Computed values

K3 Mg2 Mn4 P9 Zn6 (space group C2/m, No. 12) by DFT-r2SCAN => K_0 48 GPa
V2O(PO4) (space group C2/c) by PBE0 => calculated VBM–CBM gap 1.93 eV; vs experiment: band gap = 0.48 eV (thermal activation of resistivity)
Ga2 Ge3 Ru1 Ti3 (space group Pnma, No. 62) by DFT-r2SCAN => volume per atom 15.6 Å^3/atom
Er1 Mo3 (space group R-3m, No. 166) by DFT-r2SCAN => volume per atom 19.0 Å^3/atom
Al2 Cr3 Ti1(12-32) surface (space group P-3m1, No. 164) by DFT-r2SCAN => surface energy σ 1.93 J m-2
Gd1 O4 Zr1 (space group P-1, No. 2) by DFT-r2SCAN => crystal density 6.23 g cm⁻³, energy relative to the most stable decomposition products 95 meV atom⁻¹, cohesive energy (E_coh) 6.87 eV atom⁻¹
Li1 Mg1 Mo1 Ni1 O4 (space group I-4m2, No. 119) by r2SCAN+U => enthalpy of formation -2.08 eV atom⁻¹
As3 Ga2 Sb1 (space group P3m1, No. 156) by r2SCAN+rVV10 => crystal density 5.69 g cm⁻³, energy relative to the most stable decomposition products 12 meV atom⁻¹, cohesive energy (E_coh) 3.29 eV atom⁻¹, D(E_F) 0.07 per eV per atom
Ag1 Ca2 Ni1 (space group Imma, No. 74) by DFT-r2SCAN => magnetic moment 0.00 μ_B/atom
Al1 Co4 Ge1 U4 (space group P-4, No. 81) by DFT-r2SCAN (remark: the magnetic order is undecided) => maximum on-site magnetic moment 1.29 μB, magnetic polarization J 0.35 T, abs((N_↑ − N_↓)/(N_↑ + N_↓)) at E_F 14 %
Be1 S2 Zn1 (space group R3m, No. 160) by DFT-r2SCAN => rigidity modulus 47 GPa, Young's modulus (Y) 119 GPa
Cl1 F6 (space group Im-3m, No. 229) by DFT-r2SCAN => maximum on-site magnetic moment 0.14 μB, magnetic polarization J 0.00 T, abs((N_↑ − N_↓)/(N_↑ + N_↓)) at E_F 0.00 %
AlWO5 (space group P-3) by r2SCAN+rVV10 => maximum on-site magnetic moment 0.56 μB, magnetic polarization J 0.00 T, energy gain of the FM state over the most stable alternative spin configuration -52 meV per magnetic atom
Ge2S4F (space group P21/c) by r2SCAN+rVV10 => enthalpy of formation -0.74 eV atom⁻¹
B1 C1 N1 (space group R-3m, No. 166) by DFT-r2SCAN => magnetic moment 0.00 μ_B/atom
Mn13 Ta14 Zr3(0 0 1) surface (space group P4/mmm, No. 123), nonmagnetic calculation by DFT-r2SCAN => surface energy σ 1.46 J m-2
Ti3Tc2O10 (space group I41md) by r2SCAN+U => maximum on-site magnetic moment 1.64 μB, magnetic polarization J 0.00 T
SnTeS4 (space group P-3m1) by DFT-HSE06 => calculated VBM–CBM gap 1.06 eV
Co4 H1 (space group Pm-3m, No. 221) by DFT-r2SCAN => magnetic moment 1.38 μ_B/atom
B1 Co1 Fe2 Nb3 (space group Fd-3m, No. 227) by DFT-r2SCAN => crystal density 7.84 g cm⁻³, energy relative to the most stable decomposition products 163 meV atom⁻¹, cohesive energy (E_coh) 5.81 eV atom⁻¹, D(E_F) 0.60 per eV per atom
Cu2 Ge1 O5 (space group C2/c, No. 15) by DFT-r2SCAN => enthalpy of formation -0.96 eV atom⁻¹
C1 Mg1 N2 Ti2 (space group P-3m1, No. 164) by DFT-r2SCAN => calculated VBM–CBM gap 0.00 eV
Be13 P6 Si2 (space group I-43m, No. 217) by DFT-r2SCAN => rigidity modulus 81 GPa, Young's modulus (Y) 190 GPa
Co1 Ni1 Te3 (space group C2/m, No. 12), nonmagnetic calculation by r2SCAN+rVV10 => enthalpy of formation -0.20 eV atom⁻¹